First-principles data

At the an optimally tuned hybrid with spin-orbit coupling level, orthorhombic NaGe3P3 (space group No. 26) (on the r2SCAN structure) shows a theoretical energy band gap of 1.9 eV. Measurements on it find a band gap of 2.06 eV (powder, diffuse reflectance).

At the G₀W₀@HSE06 level, tetragonal rutile SnO2 (on the r2SCAN structure) shows a theoretical energy band gap of 3.8 eV. In experiments on SnO2 (P42/mnm), the band gap is 3.6 eV (n-type).